Task: estimate the r²SCAN result for In2Ni3Se2 (#166) (at 16 GPa) (remark: without LO-TO splitting).
Answer: ω_max(Γ) 386 cm⁻¹

Q: What does B3LYP+SOC give for stannite CdCu2SiTe4 (#121) (under biaxial strain of +1% in the (001) plane) (remark: without LO-TO splitting)?
A: The ω_max(Γ) is 336 cm⁻¹.

Task: estimate the WC result for NbZn2 (P6/mmm) (remark: without LO-TO splitting).
Answer: ω_max(Γ) 276 cm⁻¹

Q: What does r²SCAN give for 211 MAX phase AlCV2 (+4.5% strain along [1-100], no Poisson relaxation) (remark: without LO-TO splitting)?
A: The ω_max(Γ) is 691 cm⁻¹.

Task: estimate the r2SCAN+D4 result for AsBe4Na4P3 (#107) (remark: without LO-TO splitting).
Answer: ω_max(Γ) 591 cm⁻¹

In the lab, unstrained BaF2 (fluorite, Fm-3m) shows a highest zone-centre phonon of 240.9 cm⁻¹ (single crystal, 300 K, Raman spectroscopy).
Task: estimate the PET-OMat-S (machine-learned potential) result for fluorite-type BaF2 (biaxially strained by +1.6% in the (110) plane, cell otherwise fixed) (remark: without LO-TO splitting).
Answer: ω_max(Γ) 226 cm⁻¹

Task: estimate the GGA-PBEsol result for Cu4HfZn (#216) (remark: without LO-TO splitting).
Answer: ω_max(Γ) 362 cm⁻¹

Q: What does MACE-MPA-0 (machine-learned potential) give for Co3Zn (#123) (remark: without LO-TO splitting)?
A: The ω_max(Γ) is 245 cm⁻¹.

Q: What does PBEsol+D3(BJ) give for F2H5N (#44) (remark: without LO-TO splitting)?
A: The ω_max(Γ) is 3257 cm⁻¹.

Task: estimate the HSE result for GeIrSi (#31) (remark: without LO-TO splitting).
Answer: ω_max(Γ) 456 cm⁻¹

Task: estimate the r²SCAN result for Al3RhRu2 (#123) (remark: without LO-TO splitting).
Answer: ω_max(Γ) 375 cm⁻¹

Q: What does r²SCAN give for Ga2GeS (#122) (remark: without LO-TO splitting)?
A: The ω_max(Γ) is 299 cm⁻¹.

Task: estimate the MACE-MPA-0 (machine-learned potential) result for Ba2LaO6Sb (#225) (remark: without LO-TO splitting).
Answer: ω_max(Γ) 710 cm⁻¹

Q: What does GGA-PBEsol give for Al4PtSi (#166) (remark: without LO-TO splitting)?
A: The ω_max(Γ) is 322 cm⁻¹.

Task: estimate the GGA-PBEsol result for InPd (#221) (under uniaxial strain of -1.6% in the [110] direction) (remark: without LO-TO splitting).
Answer: ω_max(Γ) 153 cm⁻¹

In the lab, CaSi2 (layered Zintl phase, R-3m) shows a highest zone-centre phonon of 415 cm⁻¹ (powder, Raman spectroscopy).
Task: estimate the r²SCAN result for AlB2-type CaSi2 (remark: without LO-TO splitting).
Answer: ω_max(Γ) 440 cm⁻¹

Q: What does r²SCAN give for Cl6Li2RbY (#148) (under +3.6% shear between [0001] and [1-100]) (remark: without LO-TO splitting)?
A: The ω_max(Γ) is 320 cm⁻¹.

Q: What does GGA-PBEsol give for Na2PSe4Tl (#121) (at 4 GPa) (remark: without LO-TO splitting)?
A: The ω_max(Γ) is 422 cm⁻¹.

Q: What does r²SCAN give for BaCaCdTe3 (#63) (remark: without LO-TO splitting)?
A: The ω_max(Γ) is 184 cm⁻¹.

Task: estimate the PET-OMAD-S (machine-learned potential) result for Ba2ScSbO6 (Fm-3m) (remark: without LO-TO splitting).
Answer: ω_max(Γ) 725 cm⁻¹

In the lab, unstrained SZn (F-43m) shows a highest zone-centre phonon of 277.5 cm⁻¹ (16 K, Raman scattering).
Task: estimate the GGA-PBEsol result for SZn (#156) (biaxially strained by +2% in the (11-20) plane, cell otherwise fixed) (remark: without LO-TO splitting).
Answer: ω_max(Γ) 322 cm⁻¹

Task: estimate the SOGGA11 result for Al3Ru (#223) (remark: without LO-TO splitting).
Answer: ω_max(Γ) 546 cm⁻¹

Task: estimate the PET-OMAD-S (machine-learned potential) result for AgAl2Ti (#187) (remark: without LO-TO splitting).
Answer: ω_max(Γ) 356 cm⁻¹

Q: What does MACE-MPA-0 (machine-learned potential) give for Cu2CdSnSeTe3 (Cm) (+1.5% uniaxial strain along [010]) (remark: without LO-TO splitting)?
A: The ω_max(Γ) is 186 cm⁻¹.

Q: What does PET-OMat-S (machine-learned potential) give for I6SnTlY (#149) (remark: without LO-TO splitting)?
A: The ω_max(Γ) is 153 cm⁻¹.

Task: estimate the LDA result for Cu2SnTe3 (#44) (at 6 GPa) (remark: without LO-TO splitting).
Answer: ω_max(Γ) 254 cm⁻¹

Task: estimate the r²SCAN result for Bi6Cd4O13 (#38) (lattice fixed to that of Ca4Bi6O13) (remark: without LO-TO splitting).
Answer: ω_max(Γ) 675 cm⁻¹

Q: What does GGA-PBEsol give for CoSb2-type IrN2 (under biaxial strain of +2.4% in the (010) plane) (remark: without LO-TO splitting)?
A: The ω_max(Γ) is 826 cm⁻¹.

Task: estimate the GGA-PBEsol result for CdHgS2 (#115) (at 2 GPa) (remark: without LO-TO splitting).
Answer: ω_max(Γ) 292 cm⁻¹

Task: estimate the BEEF-vdW result for Mo3Ir (Pm-3n) (at 2.5 GPa) (remark: without LO-TO splitting).
Answer: ω_max(Γ) 269 cm⁻¹

Task: estimate the HSE result for CoPtZnZr (#216) (remark: without LO-TO splitting).
Answer: ω_max(Γ) 215 cm⁻¹

Task: estimate the GGA-PBEsol result for CdSSe2Sn3Te (#38) (remark: without LO-TO splitting).
Answer: ω_max(Γ) 161 cm⁻¹